First-principles data

formula; symmetry; case; lab value; theory; remark; result
cubic HgI; Pm3̄m, #221; at 0.5 GPa; -; PBEsol; doubtful: it includes the strain energy of another functional's geometry; H − H(I4/mmm) 234.8 meV/atom
tetragonal WPd₇; I4/mmm, #139; -; -; PET-MAD-S 1.6 (machine-learned potential); -; E_form -0.1 eV atom⁻¹
trigonal LaLiCu₂Ni₂; P3̄m1, #164; -; -; PET-MAD-S 1.6 (machine-learned potential); -; cell volume per atom 16 Å^3/atom
tetragonal Mo₄IrRhCu₂; P4/mmm, #123; -3% biaxial strain in the (001) plane; -; r²SCAN; -; "density of electronic states g(E) within roughly 0.2 eV on either side of the Fermi level 0.913 states/eV per atom; strain-induced change in total energy 33.74 meV/atom; mean biaxial stress (tension positive) -13.99 GPa"
Cs2La2TeSe3; P3m1; +2% biaxial strain in the (11-20) plane; -; PBEsol; -; "hole effective mass (harmonic mean over directions) 0.687 mₑ; strain-induced change in total energy 5.181 meV/atom; mean biaxial stress (tension positive) 1.149 GPa"
In5Ga3Te4Se4; P3m1; -; -; MACE-MPA-0+D3(BJ) (machine-learned potential); -; E_form -0.4 eV atom⁻¹
monoclinic TlAgCdS₂; P2/c, #13; on the lattice of KAgCdS2; -; LDA; -; average electron effective mass 0.36 mₑ
anorpiment (As₂S₃); -; -; As2S3 (amorphous): refractive index 2.4 (fiber glass); HSEsol; -; "onset of the high-absorption region (α ≥ 10/μm) 3.249 eV; reflectance at 589 nm 21.95 %; refractive index n (λ = 589 nm) 2.763; imaginary refractive index (589 nm) 0.000; refractive index n (λ = 193 nm) 2.292; imaginary refractive index (193 nm) 1.909"
Mg2Cu; Fm-3m; -; Mg2Cu (orthorhombic, Fddd): formation enthalpy -29.5 kJ/mol (298 K); r²SCAN; -; E_form 0.1 eV atom⁻¹
monoclinic ZrMo₂Se₄Te₂; Cm, #8; -; -; HISS+SOC; -; theoretical band gap 0.0 eV
monoclinic Ba₃Sr₂CdO₆; C2, #5; -; -; MACE-MPA-0+D3(BJ) (machine-learned potential); -; frequency of the lowest Γ-point optical mode (negative values denote imaginary frequencies) 66.42 cm⁻¹
monoclinic CH₃F; P2₁/c, #14; at 2 GPa; -; r2SCAN+D3(BJ); doubtful: the cells may differ in a second way, such as a distortion that only some of them made, so their differences needn't come from the stated change; average electron effective mass 1.00 mₑ
trigonal Na₂BaMnP₂O₈; P3̄m1, #164; -; -; r2SCAN50; -; net magnetic moment μ 0.4 μB per atom
tetragonal CClN; I4mm, #107; at 4.5 GPa; CClN (Pmmn) at ambient pressure: volume 21.63 Å³/atom (diffraction); r2SCAN+D3(BJ); -; cell volume per atom 17 Å^3/atom
hexagonal Sc₆Bi₂P; P6̄2m, #189; -; -; MACE-MPA-0 (machine-learned potential); -; "second-order elastic constant C44 57.93 GPa; Poisson's ratio ν_H in the Hill approximation 0.232; v_L (polycrystal) 4.636 km/s; shear sound speed (polycrystalline) 2.739 km/s; Debye temperature derived from elastic moduli 321.1 K"
trigonal Eu₂H₃Cl; P3̄m1, #164; +2.4% biaxial strain in the (0001) plane, other dimensions held; -; LDA; -; largest atomic spin magnetic moment 6.809 Bohr magnetons
orthorhombic POCl₃; Pmn2₁, #31; -; -; mBJ; -; median photon energy of the optical transitions 12.66 eV
rhombohedral AgBC₄PN₃; R3m, #160; -; -; HSE06+BSE; -; "binding energy of the lowest Q = 0 exciton 2.868 eV; energy of the lowest optically active exciton 3.509 eV"
monoclinic RuBi₂; C2/m, #12; -; -; PET-OMat-S (machine-learned potential); -; E_form 0.2 eV atom⁻¹
tetragonal Fe₇Pd; I4/mmm, #139; on the lattice of Fe7Ni; -; N12; -; theoretical band gap 0.0 eV
orthorhombic Zr₃N₄; Pnma, #62; -; Zr3N4 (Pnma): Young's modulus 171.5 GPa (film, mean of five paired hardness and modulus readings); r²SCAN; -; "Hill shear modulus 96.86 GPa; Young's modulus (Voigt–Reuss–Hill average) 251.2 GPa; Poisson's ratio ν_H in the Hill approximation 0.297; v_L (polycrystal) 7.298 km/s; shear sound speed (polycrystalline) 3.922 km/s"
rhombohedral Mo₂W₅; R3̄m, #166; -; -; r²SCAN; -; "second-order elastic constant C33 479.6 GPa; second-order elastic constant C44 160.4 GPa; Poisson's ratio ν_H in the Hill approximation 0.291; v_L (polycrystal) 5.495 km/s; shear sound speed (polycrystalline) 2.982 km/s; Debye temperature derived from elastic moduli 394.3 K"
SrGa2O4; Pnma; -; SrGa2O4 (phase not stated): optical gap 4.7 eV (optical absorption); GW (G0W0@PBE); -; theoretical band gap 4.5 eV
trigonal TiPt₂S₃Se₃; P3m1, #156; -; -; LDA; doubtful: it includes the strain energy of another functional's geometry; E_form -0.7 eV atom⁻¹
monoclinic Se₂S; P2₁, #4; at 8 GPa; -; r2SCAN+D3(BJ); -; average electron effective mass 0.38 mₑ
orthorhombic C₈H₄Cr₂Se₈P₂; Cmce, #64; -; -; LDA+U; -; hole effective mass (harmonic mean over directions) 0.766 mₑ
rhombohedral HgSbP; R3m, #160; on the lattice of HgAsP; -; PBEsol+D3(BJ); -; "density of electronic states g(E) within roughly 0.2 eV on either side of the Fermi level 0.335 states/eV per atom; Fermi-surface average of v_F 4.852 10⁵ m/s"
Au2CuGa; P4/mmm; -; -; WC; without LO-TO splitting; ω_max(Γ) 188 cm⁻¹
CaMg2AgSi; I4mm; -; -; PBEsol; -; density of electronic states g(E) within roughly 0.2 eV on either side of the Fermi level 0.422 states/eV per atom
trigonal HfVSnS₆; P3m1, #156; spins ferromagnetic; -; mTASK; -; largest atomic spin magnetic moment 1.821 Bohr magnetons
rhombohedral CdMoF₆; R3̄, #148; +1.6% biaxial strain in the (0001) plane; -; PET-OMat-S (machine-learned potential); doubtful: it relaxed to a cell whose proportions differ from the given one's by over 8%; "strain-induced change in total energy 0.362 meV/atom; mean biaxial stress (tension positive) 0.222 GPa"
triclinic As₄SO₇; P1̄, #2; at 4.5 GPa; -; HSE06+D3(BJ); -; theoretical band gap 3.7 eV